First-principles data

Q: What does r2SCAN+D4 give for the (101) surface of Ag4Ta7(AsF6)F42 (P1)?
A: The surface energy is 0.20 J/m2.

Task: estimate the r2SCAN meta-GGA result for C-type scandium oxide (non-spin-polarized).
Answer: theoretical least direct gap 4.44 eV
Measurements on Sc2O3 (Ia-3) find a band gap of 6.3 eV.

Task: estimate the r2SCAN meta-GGA result for KGd(CO₃)₂ (P3m1, #156).
Answer: energy of formation -2.21 eV/atom

Q: What does the study of a defect (r2SCAN+rVV10, against HSE06's band edges, with one trapped carrier's self-interaction removed) give for substitutional nitrogen on the selenium site (NSe) in silicon diselenide (Ibam, #72)?
A: The defect's formation energy in mid-gap, under the growth that favours it is 2.32 eV.

Task: estimate the r2SCAN meta-GGA result for the (100) surface of perovskite CaZrS3 (Pnma).
Answer: surface energy 0.67 J/m2

Task: estimate the r2SCAN+rVV10 result for a neutral oxygen monovacancy (VO) in litharge (lead(II) oxide).
Answer: change of the net moment by a vacancy 0.00 μB

Task: estimate the r2SCAN+rVV10 result for Y₃Fe₂Ru₄ (P-1, #2).
Answer: largest atomic moment 2.90 μB, magnetisation 0.44 T, size of the spin polarisation at Fermi level 14 % and lead of parallel spins over the best other order 13 meV per magnetic atom

Q: What does r2SCAN meta-GGA give for Gd24Ga7AlO48 (Cm)?
A: The volume is 13.8 Å³/atom.

Task: estimate the the study of a defect (r2SCAN, against HSE06's band edges) result for interstitial gallium (Gaᵢ) in CdZn₃S₄ (P-43m, #215).
Answer: defect's formation energy in mid-gap, under the growth that favours it 2.63 eV and interstitial's formation energy in mid-gap, from its element 2.63 eV

Q: What does r2SCAN+rVV10 give for SiNF (Pmn2₁, #31)?
A: The density is 3.02 g/cm³, the energy above competing phases is 13 meV/atom and the cohesive energy is 5.69 eV/atom.

Q: What does r2SCAN meta-GGA give for Zr₇Pd₃ (P6₃mc, #186)?
A: The theoretical band gap is 0.00 eV.

Q: What does r2SCAN meta-GGA give for HfZrC(100) surface (C2/m, #12)?
A: The adsorption energy of CO by r2SCAN is -3.042 eV.

Task: estimate the HSE06, as a correction to r2SCAN+rVV10 result for Gd₂HgO₄(100) surface (C2/m, #12).
Answer: ionisation energy by HSE06 7.03 eV and electron affinity by HSE06 at the most stable face 3.33 eV

Q: What does r2SCAN meta-GGA give for the (011) surface of Mn5Ga (C2/m)?
A: The work function is 3.67 eV.

Q: What does HSE06 hybrid DFT give for MgZn4Te5 (P3m1)?
A: The theoretical band gap is 2.27 eV.

Task: estimate the r2SCAN meta-GGA result for Ni₂ZnGa (Fm-3m, #225).
Answer: density 8.94 g/cm³, energy above competing phases 3 meV/atom, cohesive energy 3.74 eV/atom and states at Fermi level 0.50 per eV per atom

Q: What does r2SCAN meta-GGA give for TiTaNb (Fmm2)?
A: The density is 10.01 g/cm³, the energy above competing phases is 46 meV/atom, the cohesive energy is 6.32 eV/atom and the states at Fermi level is 1.38 per eV per atom.

Q: What does r2SCAN0 give for Sc₈SnSi₇O₂₈ (Cm, #8)?
A: The net moment is 0.00 μB/atom.

Task: estimate the r2SCAN+rVV10 result for Y₂BiO₂(101) surface (I4/mmm, #139).
Answer: work function 4.02 eV

Task: estimate the RPBE result for Pd₅Sn (Cmme, #67).
Answer: adsorption energy of H by RPBE -0.40 eV

Q: What does HSE06 hybrid DFT give for Ba₂Sn₃S₈ (Pc, #7)?
A: The volume is 30.6 Å³/atom.

Task: estimate the r2SCAN meta-GGA result for MgBeSn₂As₄ (I-4, #82).
Answer: energy of formation -0.31 eV/atom

Task: estimate the r2SCAN meta-GGA result for Hg₄SeS₃ (P-43m, #215).
Answer: density 7.55 g/cm³, energy above competing phases 28 meV/atom, cohesive energy 1.87 eV/atom and states at Fermi level 0.00 per eV per atom

Task: estimate the r2SCAN meta-GGA result for Zn₇IrO₄(O₂)₆ (P1, #1).
Answer: net moment 0.00 μB/atom

Q: What does r2SCAN meta-GGA give for ZnBe₃Se₄(102) surface (I-42m, #121)?
A: The surface energy is 0.50 J/m2.

Task: estimate the r2SCAN meta-GGA result for fluorite-type radium fluoride.
Answer: volume 21.8 Å³/atom
When it is measured, the volume is 21.52 Å³/atom (diffraction).

Q: What does r2SCAN meta-GGA give for interstitial lithium (Liᵢ) in diniobium carbide (Pnma, #62)?
A: The binding energy of one added Li atom is -2.89 eV, the voltage for one added Li atom is -2.89 V, the volume that one added Li atom takes up is 8.8 Å³ and the change of the cell's net moment with one Li atom added is 0.00 μB.

Task: estimate the r2SCAN meta-GGA result for Ba₂Zn₃Si(111) surface (Fmmm, #69).
Answer: work function 2.53 eV

Task: estimate the r2SCAN meta-GGA result for Li₂SrP₂ (I4/mmm, #139).
Answer: Debye mean of the sound speeds 4.34 km/s, highest sound speed in any direction 6.66 km/s, lowest sound speed in any direction 3.52 km/s, acoustic impedance of a polycrystal 18.1 MRayl and least lattice thermal conductivity at 300 K by Cahill's model 0.97 W/(m K)

Task: estimate the r2SCAN meta-GGA result for Ba6Mg7F26 (Immm).
Answer: electronic permittivity by r2SCAN 2.27

Q: What does r2SCAN meta-GGA give for Ag₁₅CuAl₁₆Se₈S₂₄(110) surface (P1, #1)?
A: The surface energy is 0.57 J/m2.

Q: What does HSE06 hybrid DFT give for Sr₂(CN₂)F₂ (Cmce, #64)?
A: The theoretical band gap is 5.20 eV.